DFT results

| Compound | Symmetry | System | experiment | Functional | Remark | Result |
|---|---|---|---|---|---|---|
| S₇Sc₅ | P1̄ | - | - | r²SCAN | - | mean atomic volume 20.6 Å3/atom |
| HfN₂U | R3̄m | - | - | r²SCAN | - | mean atomic volume 13.1 Å3/atom |
| NiGaSi | F-43m | - | - | r²SCAN | - | incompressibility 151 GPa |
| BCo₅Si₂ | I4/mcm | - | - | r²SCAN | - | maximum atomic magnetic moment μ_max 1.44 μB; μ0M 0.76 T; magnitude of the spin polarisation of the Fermi-level density of states 35 %; lowest energy among non-FM spin configurations, referenced to FM 39 meV per magnetic atom |
| Mg4Pd5Sb4 | P-43m | - | - | r2SCAN+rVV10 | - | area-averaged γ of the equilibrium crystal shape (ECS) 1.124 J/m2; flatness of the crystal's equilibrium form 1; elongation of the equilibrium morphology 1; sphericity of the equilibrium crystal shape 0.96; 5 nm particle formation energy -0.458 eV/atom |
| CaF₆LuNa | Imm2 | - | - | DD-r2SCANH with spin-orbit coupling | - | difference between the lowest direct and fundamental band gaps (E_dir − Eg) in DD-r2SCANH 0.06 eV |
| Ir₃Si₂ | P3̄m1 | - | - | LDA | - | incompressibility 277 GPa |
| La₄O₈Pt | C2/m | - | - | r2SCAN+U+rVV10 | - | incompressibility 100 GPa |
| orthorhombic calcium bismuth tantalate | - | - | - | HSE06 | - | theoretical smallest direct gap 4.33 eV |
| Ba3ZnAl4 | P63mc | - | - | r²SCAN | - | G-modulus 17 GPa; Young's modulus E 44 GPa |
| SiSeS | P21/c | - | SiSeS (phase not stated): density 2.67 g/cm³ (orthorhombic, shock-synthesised, X-ray density) | r2SCAN+rVV10 | - | mass density 3.08 g/cm³; energy relative to competing phases 5 meV per atom; cohesive energy per atom 4.15 eV/atom |
| cuprous oxide (Cu₂O) | Pn3̄m | - | - | an optimally tuned hybrid (PBE-based) | - | tuned fraction of short-range exact exchange 26.4 %; mean-square spread of the Wannier orbital chosen for optimal tuning 0.81 Å² |
| yttrium oxycarbonate (Y₂O₂(CO₃)) | Cmcm | - | - | TASK | - | theoretical Eg,dir^TASK − Eg,fund^TASK 0.01 eV |
| BeLiP | P4/nmm | - | density 1.98 g/cm³ (anti-PbFCl type) | r²SCAN | - | mass density 1.99 g/cm³; energy relative to competing phases -128 meV per atom; cohesive energy per atom 3.59 eV/atom |
| half-Heusler lanthanum platinum bismuthide | - | - | - | rev-vdW-DF2 | - | heat of formation -1.03 eV/atom |
| GaSe₄Y₅ | I4/m | - | - | r²SCAN | - | heat of formation -1.83 eV/atom |
| brannerite-type zinc metavanadate | - | - | - | r²SCAN | - | electron polaron level below the CBM 1.19 eV; electron self-trapping energy 0.42 eV |
| GeMo | P2₁3 | (100) face | - | the study of adsorption in HSE06+D4 (starting from r2SCAN's structures) | - | hydrogen adsorption energy E_ads at the HSE06-D4 level -0.47 eV |
| AsNZr₃ | Cmcm | (010) face | - | r²SCAN | - | surface energy γ 1.67 J/m2 |
| Al₄Mo₂Zr | I4/mmm | (101) face, slab: large | - | the study of adsorption in HSE06 (starting from r2SCAN's structures) | - | HSE06-calculated chlorine adsorption energy ΔE_Cl -1.223 eV |
| Zn15SnO16 | Cm | no spin | - | B3LYP | - | heat of formation -1.60 eV/atom |
| AuNb | Cmme | (001) face | - | r²SCAN | - | E_vac − EF 4.28 eV |
| Cr₂SiV | P4₂/mmc | - | - | r²SCAN | - | heat of formation -0.31 eV/atom |
| BaMg11Al | C2/m | (11-1) surface | - | r²SCAN | - | surface energy γ 0.72 J/m2 |
| nickel (Ni) | - | - | ordered moment 0.62 μB (for Ni, neutron scattering), saturation magnetisation 0.641 T | r²SCAN | - | maximum atomic magnetic moment μ_max 0.81 μB; μ0M 0.82 T; magnitude of the spin polarisation of the Fermi-level density of states 76 %; lowest energy among non-FM spin configurations, referenced to FM 92.3 meV per magnetic atom |
| chalcopyrite copper gallium telluride | I4̄2d | elements: metals | - | r²SCAN | - | formation energy E_f of the most favorable swap defect between two different elements 0.81 eV |
| GaOY₃ | Cmcm | (010) face | - | the study of a molecule's splitting in DFT (r2SCAN, on a path from the gas that only a learned potential relaxed) | on (010) | activation barrier Ea for dissociative adsorption of H₂(g) calculated with the r2SCAN functional 0 eV |
| Ca2Rh3Si | R-3m | (01-12) surface | - | RPBE | - | ΔE_ads of undissociated N₂ at the RPBE level -0.70 eV |
| Sm2Mn2O7 | Fd-3m | - | - | HSE06 | 4f levels left out | theoretical smallest direct gap 2.45 eV |
| As₃Ge₃Rb | Pnma | - | - | HSE06 | - | theoretical smallest direct gap 1.34 eV |
| AuGa15Bi8P8 | C2 | - | - | r2SCAN+rVV10 | - | magnetic moment 0.00 μB/atom |
| Al₃CuEr₃Si₂ | P6̄2m | - | - | LDA | 4f moments left out | magnetic moment 0.00 μB/atom |